DFT results

SbBiSe2Te (R3m) | PBE+D3(BJ) | volume 28.9 Å³ per atom
intermetallic ScAg₄ (I4/m, No. 87) | PET-MAD-S 1.6 (machine-learned potential) | volume 17.9 Å³ per atom [measured: volume = 17.58 Å³/atom (diffraction)]
Nb₂Mo₂Ge₃Si₅ (Amm2, No. 38) | DFT-PBE | energy of formation -0.31 eV per atom
Ge₄STeSe₂ (Pm, No. 6), -1% biaxial strain in the (001) plane | rVV10 | lattice constant a 4.528 Å | lattice constant b 3.931 Å | lattice constant c 11.37 Å | density 4.988 g/cm³ | mean distance to the nearest neighbour 2.585 Å | shortest distance from Te to its first shell of neighbours 2.771 Å
MgZnO2 (Cm), +2% biaxial strain in the (100) plane | DFT (r2SCAN) | longest distance from Zn to its first shell of neighbours 2.005 Å | strain normal to the (100) plane -2.502 %
In₂GeSiO₇ (Cm, No. 8) | DFT-PBEsol | lattice constant b 8.770 Å | lattice constant c 4.848 Å | density 5.352 g/cm³ | mean distance to the nearest neighbour 1.764 Å | β of the conventional cell 102.0 °
BaSeO4 (F-43m) | SevenNet-l3i5 (machine-learned potential) | volume 18.9 Å³ per atom [measured: BaSeO4 (Pnma): volume = 15.63 Å³/atom (293 K, diffraction)]
InGaS2 (P-6m2), +3% biaxial strain in the (0001) plane | MACE-MPA-0+D3(BJ) (machine-learned potential) | volume 25.7 Å³ per atom
BN (P6̄m2, No. 187) | GLLB-SC (remark: doubtful) | hole mass (harmonic mean over directions) 1.496 m_e
Ba₃CaP₂O (P4/mmm, No. 123) | DFT (LDA) | density of states within about 0.2 eV of the Fermi level 0.230 states/eV per atom
ordered Cd₀.₅Zn₀.₅F₂ (Cmmm, No. 65), -1% uniaxial strain along [100] | AM05 | volume 13.2 Å³ per atom
rock-salt LiBr (Fm3̄m, No. 225) | PET-OMAD-S (machine-learned potential) | volume 19.8 Å³ per atom [measured: volume = 20.81 Å³/atom (diffraction)]
Li₂TaNbO₆ (lithium tantalum niobium oxide) (R3, No. 146), +1.5% biaxial strain in the (10-10) plane | RPBE (remark: doubtful) | hole mass (harmonic mean over directions) 2.019 m_e
ordered HgS₀.₅Se₀.₅ (P3m1, No. 156), -1% uniaxial strain along [0001] | vdW-DF | energy relative to the unstrained cell 0.472 meV/atom | uniaxial stress, positive in tension -0.520 GPa
intermetallic ScMn₄Al₈ (I4/mmm, No. 139), +1.5% uniaxial strain along [100], other dimensions held | DFT (r2SCAN) | theoretical band gap 0.00 eV
ScAlN2 (P4/mmm) | PBE0 | theoretical smallest direct gap 2.551 eV
RbCaClI₂ (P4/mmm, No. 123), at 4 GPa | hybrid DFT (HSE06) | theoretical smallest direct gap 5.229 eV
FeCo₂PdB₄ (iron cobalt palladium boride) (Pm, No. 6) | revPBE (remark: doubtful: it includes the strain energy of another functional's geometry) | energy of formation -0.19 eV per atom
Ge₂ZrTiO₆ (Pmm2, No. 25) | SevenNet-0 (machine-learned potential) | lowest optical phonon at the zone centre (negative if imaginary) -188.8 cm⁻¹
Ge3Si (Cm), +3% biaxial strain in the (001) plane, other dimensions held | DFT-PBEsol | mean distance to the nearest neighbour 2.455 Å | shortest distance from Ge to its first shell of neighbours 2.437 Å | longest distance from Ge to its first shell of neighbours 2.536 Å
BeZnO₂ (beryllium zinc oxide) (P3m1, No. 156), +1.5% biaxial strain in the (0001) plane, other dimensions held | GW (G₀W₀@PBE) | theoretical smallest direct gap 4.032 eV
LiNbO₃ (lithium niobium oxide) (C2/m, No. 12), +2% biaxial strain in the (001) plane | DFT-PBE | longest distance from O to its first shell of neighbours 2.133 Å | strain normal to the (001) plane 1.521 %
AlB5N6 (R32), -2% biaxial strain in the (0001) plane | PBE0@PBE | theoretical band gap 6.03 eV
SrPt2As2 (P4/nmm), +0.75% uniaxial strain along [100] | DFT-PBEsol (remark: doubtful: the k-mesh, or the interpolation on it, may be too coarse) | density of states within about 0.2 eV of the Fermi level 0.618 states/eV per atom
GaAlNP (P3m1) | PET-OMat-S (machine-learned potential) | bulk modulus 100 GPa
MnTiO₂Br₂, 2D form | DFT-PBEsol | mean distance to the nearest neighbour 2.159 Å | height between the outermost atoms 5.659 Å | lattice constant a 3.413 Å | lattice constant b 3.767 Å | mean distance from the Mn site to its 6 nearest neighbours 2.308 Å
CrBO₃ (R3̄c, No. 167) | DFT (r2SCAN) (remark: without LO-TO splitting) | top optical phonon 1261 cm⁻¹
AlSb (aluminum antimonide) (F4̄3m, No. 216), +1% uniaxial strain along [111], other dimensions held | PBE+D3 (remark: doubtful: the k-points may have missed a band edge, or a crossing of bands) | theoretical band gap 1.22 eV [measured: unstrained AlSb (F-43m): band gap = 1.6 eV]
alpha-LiH₂N (I4̄, No. 82), -4.5% biaxial strain in the (110) plane | DFT (r2SCAN) (remark: without LO-TO splitting) | top optical phonon 3530 cm⁻¹ [measured: unstrained LiH2N (tetragonal lithium amide, I-4): highest zone-centre phonon = 3324 cm⁻¹ (powder, Raman microscopy)]
simple cubic Ge | SCAN | density of states within about 0.2 eV of the Fermi level 0.447 states/eV per atom | mean Fermi velocity 14.98 10⁵ m/s | shear modulus (Hill average) 28.98 GPa | Young's modulus (Hill average) 77.49 GPa | elastic constant C11 169.4 GPa | elastic constant C12 34.07 GPa [measured: Ge (Fd-3m): shear modulus = 54.5 GPa (isotropic aggregate from single-crystal elastic data), Young's modulus = 128 GPa]
HfW4NbC6 (P3m1), on the lattice of HfTa4NbC6 | WC | density of states within about 0.4 eV of the Fermi level 0.447 states/eV per atom
MgNi₁₁O₁₆ (magnesium nickel oxide) (C222, No. 21) | PBE+U | net moment 0.50 μB per atom